Formula, Symmetry, experiment, Functional, Calculated band gap [eV]
strontium zinc molybdenum oxide Sr2ZnMoO6, #14, "Sr2ZnMoO6 (I4/m): band gap = 2.7 eV (powder, diffuse reflectance)", HSE06 hybrid DFT, 3.63
ZnGaON, #29, -, HSE06 hybrid DFT, 2.68